First-principles data

Q: What does r²SCAN give for B2 FeCo (space group Pm3̄m)?
A: The DOS within ~0.2 eV of EF is 0.321 states/eV per atom, the average Fermi velocity is 6.999 10⁵ m/s, the spin polarization near the Fermi level is -19.29 % and the maximum site-projected spin moment is 3.077 μB.
In the lab, it shows an ordered moment of 3.05 μB (ordered CsCl type, for Fe, approximate).

Task: estimate the GGA-PBEsol result for wurtzite GaN (space group P6₃mc) (+0.5% biaxial strain parallel to (0001)).
Answer: min. optical phonon freq. at Γ (imag. as negative) 138.9 cm⁻¹, ⟨ε∞⟩ 5.886 and polarization-averaged long-wavelength refractive index 2.426
As measured, unstrained GaN (P63mc) has a refractive index of 2.5 (298 K). As measured, unstrained GaN (wurtzite, P63mc) has an electronic permittivity of 5.35 (high-frequency).

Q: What does LDA give for CoRuPt₂Ni₄ (space group Pmmm) (remark: doubtful)?
A: The DOS within ~0.2 eV of EF is 1.486 states/eV per atom.

Q: What does GGA-PBE give for Ge₂Sb₂Te₅ (space group Cm) (+1% biaxial strain parallel to (001))?
A: The distance from antimony to the furthest atom in its first coordination sphere is 3.342 Å and the out-of-plane strain ε⊥ for the (001) orientation is -0.320 %.

Task: estimate the GGA-PBE result for ordered Sc₀.₈₇₅In₀.₁₂₅N (space group R3̄m).
Answer: lattice parameter along the a axis 3.217 Å, lattice constant c 62.76 Å, calculated density 4.796 g/cm^3, mean nearest-neighbour (NN) spacing 2.265 Å, minimum first-shell distance around In 2.323 Å and distance from indium to the furthest atom in its first coordination sphere 2.323 Å

Task: estimate the PBE+U result for AgFePO₄ (space group P2₁/c).
Answer: enthalpy of formation -1.96 eV atom⁻¹

Q: What does PBE+D3(BJ) give for WRuAs₂Cl₂ (space group P6̄m2)?
A: The calculated density is 7.817 g/cm^3, the mean nearest-neighbour (NN) spacing is 2.522 Å, the lattice parameter along the a axis is 3.040 Å, the lattice constant c is 13.42 Å and the mean Ru-site bond distance (CN = 6) is 2.506 Å.

Q: What does PET-OMAD-S+D3(BJ) (machine-learned potential) give for vacancy-ordered double perovskite Cs₂SnCl₆ (+2% biaxial strain parallel to (001))?
A: The mean atomic volume is 28.8 Å^3/atom.
In experiments on unstrained Cs2SnCl6 (Fm-3m), the volume is 30.77 Å³/atom (diffraction).

Q: What does LDA give for beta-CoAl?
A: The DOS within ~0.2 eV of EF is 0.384 states/eV per atom, the average Fermi velocity is 3.059 10⁵ m/s, the orientationally averaged unscreened plasma frequency is 4.168 eV and the product of resistivity and electron mean free path, averaged over directions is 16.40 10⁻¹⁶ Ω m².

Q: What does GGA-PBE give for Hf2ZrNbN4 (space group P2/m)?
A: The lattice parameter along the a axis is 5.530 Å, the lattice constant b is 3.192 Å, the lattice constant c is 5.566 Å, the calculated density is 10.70 g/cm^3, the mean nearest-neighbour (NN) spacing is 2.245 Å and the interaxial angle β in the conventional cell is 109.4 deg.

Q: What does HSE06@PBE give for In3AlN4 (space group C2/m) (+2% uniaxial strain along [010], other dimensions held)?
A: The computed direct band gap is 1.432 eV.

Q: What does GGA-PBE give for Zn₃SeTe₂ (space group C222) (remark: doubtful: the gap is so narrow that the bands may be inverted)?
A: The orientationally averaged effective hole mass (harmonic average) is 0.274 m0.